{"compound": "GdLaAg4Sn4", "space_group": "P4mm", "system": "-1% biaxial strain in the (110) plane", "method": "GGA-PBEsol", "volume [Å³/atom]": 23.2}
{"compound": "InGaO3", "space_group": "R3c", "system": "+0.8% biaxial strain in the (11-20) plane", "method": "GGA-PBEsol", "volume [Å³/atom]": 11.2, "expt.": "unstrained InGaO3 (P63/mmc): volume 11.42 Å³/atom (diffraction)"}
{"compound": "MoSn2", "space_group": "P6_422", "method": "MACE-MPA-0 (machine-learned potential)", "volume [Å³/atom]": 19.6}
{"compound": "Mo3VS7Se", "space_group": "Cm", "system": "at 6 gigapascals", "method": "GFN1-xTB (tight binding)", "volume [Å³/atom]": 15.7}
{"compound": "IrPtSi2", "space_group": "Pmn2_1", "system": "under uniaxial strain of +0.5% in the [100] direction", "method": "GGA-PBE", "volume [Å³/atom]": 14.9}
{"compound": "YLuGaN3", "space_group": "P3m1", "method": "PET-OMAD-S (machine-learned potential)", "volume [Å³/atom]": 12.1}
{"compound": "spinel Mg2GeO4", "method": "SevenNet-l3i5 (machine-learned potential)", "volume [Å³/atom]": 10.4, "expt.": "volume 10.01 Å³/atom (diffraction)"}
{"compound": "MgPbO2", "space_group": "P4/nmm", "system": "+0.8% uniaxial strain along [001]", "method": "LAK", "volume [Å³/atom]": 19.1}
{"compound": "Na2NbBiO6", "space_group": "R-3", "method": "GGA-PBEsol", "volume [Å³/atom]": 12.5}
{"compound": "MgZn5Te6", "space_group": "Cm", "method": "MACE-MPA-0 (machine-learned potential)", "volume [Å³/atom]": 30.7}
{"compound": "Ba3TaHf2O9", "space_group": "P4/mmm", "method": "r²SCAN", "volume [Å³/atom]": 14.3}
{"compound": "WMo6C7", "space_group": "P-6m2", "method": "GGA-PBEsol", "volume [Å³/atom]": 10.2}